- CH7N7O4 in P-1: r2SCAN+rVV10 cell volume per atom 8.9 Å³/atom; vs lab value: volume 9.66 Å³/atom (293 K, diffraction)
- ScRuGe2 in Pbam: r2SCAN meta-GGA cell volume per atom 16.3 Å³/atom
- (H3O)BF4 in P-1: r2SCAN+SOC spin-orbit-induced spin splitting in the valence band 0.00 meV, spin-splitting parameter α of the valence band 0.00 eV Å, spin-splitting energy ΔE (CB) 0.00 meV, conduction band spin splitting parameter αc 0.00 eV Å
- Ca3LaTi4O12 in Pm: HSE06 hybrid DFT magnitude of the largest Ti magnetic moment within atomic spheres 0.19 Bohr magnetons
- BaGe4O9 in P321: GW (G0W0@r2SCAN) computed direct gap Eg^dir 6.17 eV, Z_VBM 0.78, quasiparticle residue at the bottom of the conduction band 0.84, computed electronic band gap Eg with SOC included 6.16 eV, computed lowest direct bandgap including spin-orbit interaction 6.17 eV
- tetragonal Pr2Re3Si5 in P4/mnc: r2SCAN meta-GGA DOS at the Fermi level 0.37 per eV per atom
- rhombohedral Ag7MgF12 in R-3: r2SCAN meta-GGA (remark: metallic, and in good metals electrons carry most of the heat) B/G ratio 2.79, longitudinal wave velocity 2.83 km s⁻¹, transverse acoustic velocity 1.39 km s⁻¹, average acoustic velocity 1.56 km s⁻¹, Debye temperature 171 K, κ_min 0.42 W/mK
- triclinic BaLaZnNbO6 in P1: r2SCAN shifted to the HSE06 gap RI (long-wavelength limit) 2.13, electronic dielectric constant 4.52, n at 589 nm 2.18, static electronic birefringence 0.026, optical anisotropy Δn (589 nm) 0.027, Abbe no. 32
- tetragonal La2Ni4GaSn3 in P-4m2: r2SCAN meta-GGA 5p orbital population per Sn atom (occupied states) 2.9, centre of gravity of the occupied Sn 5p states with respect to the Fermi energy -2.79 eV
- Ba2Pt6AsP in R-3m: r2SCAN meta-GGA intraband plasma frequency 3.10 eV, RMS Fermi velocity 4.17 ×10⁵ m/s, bulk resistivity × electron mean free path 22.6 ×10⁻¹⁶ Ω m², lowest Drude plasma frequency 2.10 eV, ωp,max 3.49 eV, figure of merit ρλ along the optimal transport axis 18.4 ×10⁻¹⁶ Ω m²
- triclinic V9S8 in P1: r2SCAN meta-GGA conduction-band effective mass 6.20 m_0
- orthorhombic SrZnMnSe3 in Cmcm: r2SCAN meta-GGA conduction-band density-of-states effective mass 1.0 m_0, effective density of states in the conduction band at 300 K 2.7e+19 cm⁻³, separation between the lowest conduction band and the next one of the same spin 0.05 eV, effective mass (holes) 0.93 m_0, mh* (DOS) 2.1 m_0, effective density of states in the valence band at 300 K 7.4e+19 cm⁻³